Within DFT-LDA, MnNBr (P-6m2) (at 4 GPa) (remark: not the ground state) is found to have a maximum local spin moment of 4.637 Bohr magnetons.
GeSi2O6 (#21) (ε_[010] = +0.5%, uniaxial) was studied in GGA-PBE, where its lattice parameter a equals 5.194 Å, its unit-cell edge length b equals 9.187 Å, its cell parameter along the c axis equals 5.709 Å, its ρ equals 2.740 g/cm3, its ⟨dNN⟩ equals 1.648 Å and its shortest O–neighbor distance in the first coordination shell equals 1.630 Å.
In the lab, Te (P3121) shows a highest zone-centre phonon of 140 cm⁻¹ (trigonal, 300 K, Raman scattering). t-tellurium was studied in PBE+D3(BJ) (remark: without LO-TO splitting), where its highest Γ-point phonon frequency equals 136 cm-1.
CoNiCu intermetallic (#107) ((100) plane strained biaxially by -1%) was studied in GGA-PBEsol, where its volume equals 10.6 Å^3/atom.
ordered Zr0.25Ti0.75O2 (#115) was studied in GFN1-xTB (tight binding), where its direction-averaged hole mass mh (harmonic mean) equals 3.804 m_0.
Experimentally, ScN (Fm-3m) has a volume of 11.46 Å³/atom (diffraction). zincblende scandium nitride was studied in DFT-LDA, where its volume equals 13.8 Å^3/atom.
Within PBE+D3(BJ), the nickel iridium chloride NiIrCl6 (#5) is found to have a lattice parameter a of 5.966 Å, a unit-cell edge length b of 10.34 Å, a cell parameter along the c axis of 5.925 Å, a ρ of 4.462 g/cm3, a ⟨dNN⟩ of 2.333 Å and a lattice angle β of the conventional cell of 109.2 °.
Within GGA-PBEsol, the aluminum scandium indium nitride AlSc2InN4 (#139) is found to have a C33 of 368.4 GPa and a C44 of 161.1 GPa.